1. CaGeO₃ (space group R-3, #148): r2SCAN+rVV10 cell volume per atom 11.5 A^3/atom; vs lab value: CaGeO3 (Pnma): volume 10.32 Å³/atom (diffraction)
2. ordered LiInS₁.₅Se₀.₅ (space group C2, #5): DFT (PBEsol) calculated bandgap energy 1.96 eV
3. D022 TaPd₃ (space group I4/mmm, #139), +3% biaxial strain in the (001) plane: DFT (PBEsol) (remark: without LO-TO splitting) highest phonon wavenumber at q = 0 (without LO–TO splitting) 199 1/cm
4. rhombohedral perovskite KNbO₃, +1.5% uniaxial strain along [1-100]: DFT (PBEsol) energy difference ΔE with respect to the unstrained lattice 1.157 meV per atom, uniaxial stress σ (positive in tension) 1.886 GPa
5. LaCuGa (space group Imm2, #44): PET-OMat-S (machine-learned potential) formation energy per atom -0.48 eV atom⁻¹
6. SrPtAs (space group P-6m2, #187): r2SCAN meta-GGA (remark: doubtful) bulk resistivity at room temperature 35.0 μΩ·cm
7. Au2Al2SeS3 (space group P1): HSE06 hybrid DFT cell volume per atom 19.6 A^3/atom
8. ordered Cs₁.₅Rb₀.₅AuBi (space group Pm, #6): EV93 average electron effective mass 0.26 mₑ